Computed values

Calculations on DyMg7 (R-3m) (no spin) with PBE yield a modulus of rigidity of 12 GPa and a tensile modulus of 33 GPa. With r²SCAN, we obtain for OsW2B2 (P4/mbm, #127) a modulus of rigidity of 125.5 GPa and a tensile modulus of 338 GPa. With r²SCAN, we obtain for Ba3SiO5 (I4/mcm, #140) a modulus of rigidity of 40 GPa and a tensile modulus of 103 GPa. Calculations on Y3LaS4 (I4/mmm, #139) with r²SCAN yield a modulus of rigidity of 45 GPa. Calculations on Mg2GdN2 (P-3m1, #164) with r²SCAN yield a modulus of rigidity of 80 GPa and a tensile modulus of 197 GPa. With r²SCAN, we obtain for W2VScB6 (Amm2, #38) a modulus of rigidity of 231.8 GPa and a tensile modulus of 549 GPa. Calculations on MoB (P-6m2) with PBE yield a modulus of rigidity of 54 GPa and a tensile modulus of 152 GPa. As measured, MoB (α, I41/amd) has a Young's modulus of 345 GPa (298 K). With r²SCAN, we obtain for HfHg3 (Pm-3m) a modulus of rigidity of 26 GPa and a tensile modulus of 72 GPa. Calculations on Ti2Mg2C (P-3m1, #164) (nonmagnetic calculation) with r²SCAN yield a modulus of rigidity of 52 GPa and a tensile modulus of 129 GPa. Calculations on Pt2HoGe (Pnma, #62) with PBE yield a modulus of rigidity of 48.2 GPa and a tensile modulus of 130 GPa. Calculations on CaCu5-type LaNi5 (P6/mmm) with r²SCAN yield a modulus of rigidity of 62 GPa and a tensile modulus of 164 GPa. Experiment gives it a shear modulus of 59.2 GPa (ultrasound) and a Young's modulus of 162.8 GPa (0 K, resonant ultrasound). Calculations on Mg2PbO4 (Imma, #74) with r²SCAN yield a modulus of rigidity of 64 GPa and a tensile modulus of 164 GPa. Calculations on Bi2AuLi5 (I-42d, #122) with r²SCAN+rVV10 yield a modulus of rigidity of 17.7 GPa and a tensile modulus of 45.5 GPa. Calculations on Cu2BaAs4 (Fddd, #70) with r²SCAN+rVV10 yield a modulus of rigidity of 19 GPa and a tensile modulus of 51 GPa. Calculations on Cd4Ag2PtRh (P4/mmm, #123) with r²SCAN+rVV10 yield a modulus of rigidity of 31 GPa and a tensile modulus of 85 GPa. With r²SCAN+U, we obtain for Fe2LaBaO6 (P4/mmm, #123) a modulus of rigidity of 95 GPa and a tensile modulus of 241 GPa.